YSc2Ge in P42/n by DFT-r2SCAN → total magnetic moment per atom 0.00 μB per atom
monoclinic Ga₅Hf₁₁O₂₂ in Pc, No. 7, non-spin-polarized by DFT-r2SCAN → volume 12.5 Å³ per atom
monoclinic BaGa₃SbO₅ in Cm, No. 8 by DFT-r2SCAN → calculated density 4.97 g/cm3, formation energy ΔEcp relative to the most competing phases 148 meV/atom, cohesive energy per atom 4.67 eV/atom
monoclinic Ga₅Ge₂Bi in Cm, No. 8 by DFT-r2SCAN → total magnetic moment per atom 0.00 μB per atom
monoclinic Al₃V₂O₈ in P2₁, No. 4 by DFT-HSE06 → ΔHf -2.93 eV/atom
FeNb2O7 in P-1 by r²SCAN+U+rVV10 → volume 12.3 Å³ per atom
cubic LiI in Fm-3m, No. 225 by r²SCAN+rVV10 → volume 26.5 Å³ per atom; vs measured: volume 27.00 Å³/atom (diffraction)
CuF in P3121 by r²SCAN+U → total magnetic moment per atom 0.00 μB per atom